First-principles data

Within LDA, Pt3Ag5 [Cmmm] (+2.25% shear strain between [100] and [010]) is found to have a density of states within about 0.2 eV of the Fermi energy of 0.479 states/eV per atom.
Within HSE06, tetragonal Ge$_{3}$SnSe$_{2}$Te$_{2}$ [P4mm] (+0.8% strain applied along the [110] axis) is found to have a calculated energy band gap of 0.6 eV.
hexagonal FeN$_{3}$O$_{3}$Br [P6$_{3}$mc] (at 1 gigapascals) was studied in DD-r²SCANH, where its calculated energy band gap equals 3.8 eV.
orthorhombic Mn$_{2}$CoPt$_{2}$Pd$_{3}$ [Amm2] was studied in r2SCAN, where its net magnetic moment μ equals 1.5 Bohr magnetons per atom.
Within r2SCAN, hexagonal RhCo$_{7}$ [P-6m2] (+2.4% equibiaxial strain in (11-20), other strain components zero) is found to have a density of states within about 0.2 eV of the Fermi energy of 0.823 states/eV per atom, a spin polarisation of the electronic states near the Fermi level of -65.16 %, a maximum local spin moment of 1.982 μB, an elastic strain energy of 18.50 meV/atom and a mean biaxial stress (tension positive) of 10.54 GPa.
monoclinic LiCrS$_{2}$ [C2/m] (at 1.5 gigapascals) was studied in mBJ, where its net magnetic moment μ equals 0.0 Bohr magnetons per atom.
tetragonal MgSc$_{2}$Ni [P4/mmm] was studied in MACE-MPA-0 (machine-learned potential), where its incompressibility equals 60 GPa.
Within PET-MAD-S 1.6+D3(BJ) (machine-learned potential), trigonal FrRbNaSb [P-3m1] is found to have a lowest zone-center optical phonon frequency (negative if imaginary) of 32.35 1/cm.
In2B4PSb5 [P3m1] (+1.5% biaxial strain in the (0001) plane, other dimensions held) was studied in rev-vdW-DF2, where its density of states within about 0.4 eV of the Fermi energy equals 0.352 states/eV per atom and its mean biaxial stress (tension positive) equals 2.395 GPa.
Within r2SCAN, tetragonal GaVO$_{4}$ [I4$_{1}$/a] is found to have a ΔH$_{f}$ of -2.2 eV/atom.
theta-TaN [P-6m2] was studied in r2SCAN, where its lattice parameter a equals 2.936 Å, its c equals 2.885 Å, its crystal density equals 15.03 g/cm^3, its average nearest-neighbor distance equals 2.226 Å, its distance from tantalum to the closest atom in its first coordination shell equals 2.226 Å and its longest Ta–X distance (X = first-shell neighbor) equals 2.226 Å. When it is measured, a = 2.934, c = 2.883 Å (powder XRD refinement). When TaN (phase not stated) is measured, the density is 13.7 g/cm³ (bulk).
Within HISS, triclinic MnAu$_{2}$Ag$_{6}$ [P-1] (uniaxially strained by +2% along [100], zero transverse strain) is found to have a calculated energy band gap of 0.0 eV.
orthorhombic Hf$_{2}$Co$_{2}$SiGe$_{3}$ [Amm2] was studied in LDA, where its density of states within about 0.2 eV of the Fermi energy equals 0.444 states/eV per atom.
Within SevenNet-l3i5 (machine-learned potential), tetragonal Ti$_{2}$PtNiCu$_{2}$Al$_{2}$ [P-4m2] is found to have a cell volume per atom of 14 Å³/atom.
triclinic ScAl$_{3}$P$_{4}$S$_{12}$Se$_{4}$ [P1] was studied in SevenNet-0+D3(BJ) (machine-learned potential), where its lowest zone-center optical phonon frequency (negative if imaginary) equals 46.83 1/cm.
monoclinic C$_{2}$H$_{5}$N$_{3}$S$_{3}$ [Cc] was studied in OFR2 (remark: doubtful: it includes the strain energy of another functional's geometry), where its ΔH$_{f}$ equals 0.0 eV/atom.
tetragonal SrLa$_{2}$S$_{2}$F$_{4}$ [I4/mmm] was studied in r2SCAN, where its lowest zone-center optical phonon frequency (negative if imaginary) equals 74.29 1/cm.
KBiTi2O6 [R3] was studied in revTPSS (remark: doubtful: it includes the strain energy of another functional's geometry), where its ΔH$_{f}$ equals -2.4 eV/atom.
KNbO3 [P4mm] (-2% biaxial strain in the (110) plane) was studied in WC, where its calculated smallest direct gap equals 2.334 eV.
tetragonal CdAu$_{5}$P [P4/mmm] was studied in PBEsol+D3(BJ), where its calculated energy band gap equals 0.0 eV.
Within r2SCAN, cubic Cr$_{3}$Ir [Pm-3n] (at 10 gigapascals) is found to have a lattice parameter a of 4.558 Å, a crystal density of 12.21 g/cm^3, an average nearest-neighbor distance of 2.346 Å, a distance from iridium to the closest atom in its first coordination shell of 2.548 Å, a longest Ir–X distance (X = first-shell neighbor) of 2.548 Å and a volume strain ε$_{V}$ of -3.019 %. Experiment gives Cr3Ir (A15, Pm-3n) at ambient pressure a = 4.678 Å.
Within HSE06, monoclinic BiNbO$_{4}$ [C2/c] is found to have a calculated energy band gap of 3.7 eV. As measured, BiNbO4 (phase not stated) has a band gap of 2.6 eV.
Within HSEsol, hexagonal HfTiAsB [P6$_{3}$mc] is found to have a calculated energy band gap of 0.0 eV.
hexagonal LaNiSb [P6$_{3}$/mmc] ((10-10) biaxial strain, ε = +1.2%) was studied in PBEsol+DMFT, where its calculated energy band gap equals 0.0 eV.
Within MACE-MPA-0 (machine-learned potential), cubic VMoMnGe [F-43m] (remark: not the ground state) is found to have an aggregate compressional wave velocity V$_{P}$ of 5.041 km/s, a transverse acoustic velocity v$_{T}$ in polycrystalline form of 2.293 km/s and a Debye temperature derived from elastic moduli of 322.9 K.
Within PBEsol, orthorhombic MnPt$_{4}$CoNi$_{3}$ [Imm2] ((001) biaxial strain, ε = +3%) is found to have a cell volume per atom of 13 Å³/atom.
tetragonal PtAgCu$_{6}$ [P4/mmm] was studied in r2SCAN, where its lattice parameter a equals 3.719 Å, its c equals 7.351 Å, its crystal density equals 11.18 g/cm^3 and its average nearest-neighbor distance equals 2.602 Å.
tetragonal FeCuC$_{5}$N$_{6}$O [I4mm] was studied in HSE06, where its cell volume per atom equals 20 Å³/atom.
trigonal Ru$_{6}$PtNi$_{2}$ [P-3m1] was studied in AM05, where its density of states within about 0.2 eV of the Fermi energy equals 1.272 states/eV per atom.
Within rVV10, triclinic C$_{5}$H$_{3}$ClN$_{2}$O$_{2}$ [P1] (at 4 gigapascals) is found to have a directionally averaged hole effective mass (harmonic mean) of 4.650 m_0 and a median photon energy of the optical transitions of 5.675 eV.
hexagonal Mn$_{6}$NiBi$_{2}$ [P-62m] (-3% equibiaxial strain in (10-10), other strain components zero) was studied in rev-vdW-DF2, where its net magnetic moment μ equals 0.0 Bohr magnetons per atom.
monoclinic C$_{2}$H$_{4}$O$_{2}$SSe [Pc] was studied in rev-vdW-DF2, where its electron band mass equals 1.03 m_0.